PET-OMat-S (machine-learned potential) predicts that NbFeP in F-43m has a bulk modulus of 194 GPa.

PET-OMat-S (machine-learned potential) predicts that FeNi$_{3}$B$_{4}$ in No. 6 has a bulk modulus of 263 GPa.

MACE-MPA-0 (machine-learned potential) gives K$_{3}$ClI$_{2}$ in No. 164 a bulk modulus of 13 GPa.

MACE-MPA-0 (machine-learned potential) predicts that PtMn$_{3}$ in No. 221 (remark: not the ground state) has a bulk modulus of 133 GPa.

As measured, AlAs (zincblende, F-43m) has a bulk modulus of 77.9 GPa. r2SCAN+D3(BJ) gives SC16 AlAs a bulk modulus of 77 GPa.

GGA-PBE predicts that PtSi in Pm-3m (on the lattice of CoSi) has a bulk modulus of 676 GPa.

SevenNet-l3i5 (machine-learned potential) gives nickelskutterudite (NiAs$_{3}$) a bulk modulus of 97 GPa.

PET-OMat-S (machine-learned potential) gives Tl2MgZnH6 in Fm-3m a bulk modulus of 44 GPa.

In experiments on PbWO4 (I41/a), the bulk modulus is 66 GPa (powder, equation of state fitted to measured pressure-volume data). GGA-PBE predicts that PbWO4 in I41/amd has a bulk modulus of 61 GPa.

Experimentally, unstrained CoAl (Pm-3m) has a bulk modulus of 162 GPa. r2SCAN meta-GGA gives CoAl in No. 221 (at the lattice parameters of RuAl) a bulk modulus of 59 GPa.

DFT-LDA predicts that LiCoGa$_{2}$ in No. 225 has a bulk modulus of 130 GPa.

Experimentally, GeSe (Pnma) has a bulk modulus of 37.9 GPa. rev-vdW-DF2 predicts that rock-salt GeSe in Fm-3m has a bulk modulus of 58 GPa.

SevenNet-l3i5 (machine-learned potential) predicts that Te$_{2}$SiO$_{6}$ in No. 14 has a bulk modulus of 37 GPa.

In the lab, CdTe (F-43m) shows a bulk modulus of 42.1 GPa. r2SCAN meta-GGA gives wurtzite CdTe in P63mc a bulk modulus of 40 GPa.

r2SCAN+rVV10 gives NaCl-type ZrAs a bulk modulus of 129 GPa.

GGA-PBE predicts that MgCd$_{3}$Te$_{4}$ in No. 156 has a bulk modulus of 35 GPa.

GGA-PBE predicts that SiGe in R-3m has a bulk modulus of 74 GPa.

MACE-MPA-0 (machine-learned potential) predicts that Au$_{2}$AsPO$_{8}$ in No. 5 (remark: doubtful: it relaxed to a cell whose proportions differ from the given one's by over 8%) has a bulk modulus of 31 GPa.

MACE-MPA-0 (machine-learned potential) gives Bi$_{2}$ScAlO$_{6}$ in No. 123 a bulk modulus of 161 GPa.

MACE-MPA-0 (machine-learned potential) gives MnFeC$_{2}$O$_{6}$ in No. 148 a bulk modulus of 101 GPa.

MACE-MPA-0 (machine-learned potential) predicts that Li$_{3}$Br$_{2}$I in No. 139 has a bulk modulus of 21 GPa.

PET-OMat-S (machine-learned potential) predicts that CoFeN$_{2}$ in No. 115 has a bulk modulus of 259 GPa.

MACE-MPA-0+D3(BJ) (machine-learned potential) predicts that GeC2O6 in C2 has a bulk modulus of 117 GPa.

As measured, TiN (Fm-3m) has a bulk modulus of 277 GPa. GGA-PBEsol gives TiN a bulk modulus of 302 GPa.

When GeTe (R3m) is measured, the bulk modulus is 49.9 GPa. optB88-vdW predicts that alpha-GeTe in No. 160 has a bulk modulus of 34 GPa.

MACE-MPA-0 (machine-learned potential) predicts that ZnVO$_{2}$S in No. 123 has a bulk modulus of 106 GPa.

MACE-MPA-0 (machine-learned potential) gives MoSn$_{2}$ in No. 181 a bulk modulus of 95 GPa.

GGA-PBE predicts that Mg3SeTe2 in P3m1 has a bulk modulus of 37 GPa.

PET-OMat-S (machine-learned potential) predicts that In$_{2}$Y$_{3}$Al$_{3}$N$_{8}$ in No. 6 has a bulk modulus of 130 GPa.

SevenNet-0+D3(BJ) (machine-learned potential) predicts that Sn$_{2}$SSe$_{3}$ in No. 12 has a bulk modulus of 37 GPa.

SevenNet-l3i5 (machine-learned potential) predicts that Ba$_{2}$RuTaO$_{6}$ in No. 225 has a bulk modulus of 168 GPa.

DFT-LDA gives Al4P3As in Amm2 a bulk modulus of 86 GPa.